DFT results

Crystal	Symmetry	Case	Method	Atomic volume [Å3/atom]	experiment
Ag3GeF7	R3m	-	r2SCAN meta-GGA	13.0	-
ordered Cd0.75Hg0.25Te	Fmm2, no. 42	under uniaxial strain of +0.75% in the [110] direction	PET-OMat-S (machine-learned potential)	36.6	-
Au2F4Li	Fd-3m, no. 227	-	DFT-LDA	13.5	-
L10 FePt	-	at a pressure of 8 GPa	MEAM (force field)	12.9	FePt (P4/mmm) at ambient pressure: volume 13.80 Å³/atom (diffraction)
alpha-TeVO4	P21/c	-	r2SCAN meta-GGA	12.7	volume 12.78 Å³/atom (diffraction)
GeS3Sr	Pm-3m, no. 221	-	HSE06 hybrid DFT	21.7	-
BaCu2O2	I4_1/amd, no. 141	-	WC	16.1	volume 16.48 Å³/atom (diffraction)
AuGaSc	P-6m2, no. 187	-	OFR2	17.9	-
ZnCdTe2	P-4m2	-3% uniaxial strain along [110]	PET-OMat-S (machine-learned potential)	32.6	-
Sb2Sc	P4/nmm, no. 129	-	HSEsol	23.9	-
BIn4P5	R3m, no. 160	-	HSE12	22.8	-
MoW5	C2/m, no. 12	-	r2SCAN meta-GGA	15.9	-
Au3Ta	Fm-3m, no. 225	-	r²SCAN+SOC	17.2	-
AgPd4W	Pmmm, no. 47	-	BEEF-vdW	16.0	-
NbMn2Ga	Fm-3m	spins alternating (110) planes	HSE12	15.8	-
ZrSn3S7Te	P3m1	-0.8% uniaxial strain along [1-100]	r²SCAN+rVV10	24.1	-
FeSi2	Cmce	-2% biaxial strain in the (010) plane	r2SCAN meta-GGA	11.9	unstrained FeSi2 (Cmce): volume 12.54 Å³/atom (diffraction)
Al7As4Sb3	R3, no. 146	-	DFT (PBEsol)	25.5	-
AlCaGaPt2	P4/nmm, no. 129	-	DFT (PBEsol)	18.2	-
Ta3Rh5	Cmmm	-	r2SCAN meta-GGA	15.3	-
InN2Zr	P4/mmm, no. 123	-	r²SCAN+rVV10	12.6	-
Al2CuRu	Imm2, no. 44	-	MACE-MPA-0 (machine-learned potential)	13.7	-
CdGeSe4Zn	I-4, no. 82	-	MACE-MPA-0 (machine-learned potential)	26.8	-
Mo5NbTi4	P4/mmm, no. 123	-	PET-OMat-S (machine-learned potential)	16.0	-
9R-BaO3Si	-	-	rigid-ion Morse (force field)	12.3	-
rocksalt FRb	-	-	DFT (PBEsol)	22.0	volume 22.43 Å³/atom (diffraction)
Hf5Se4	I4/m, no. 87	-	r2SCAN meta-GGA	21.2	-
AsInSn	I4mm, no. 107	-	DFT (PBEsol)	23.6	-
Mo3Ti4	Cm, no. 8	-	PET-MAD-S 1.6 (machine-learned potential)	16.4	-
C12H12N2Te2	P-1, no. 2	at a pressure of 3 GPa	HSE06+D3	9.8	C12H12N2Te2 (P-1) at ambient pressure: volume 11.63 Å³/atom (93 K, diffraction)
KB6	Pm-3m	-	r2SCAN meta-GGA	10.7	-
CoNiP4W2	P-3m1, no. 164	-	SevenNet-0 (machine-learned potential)	13.5	-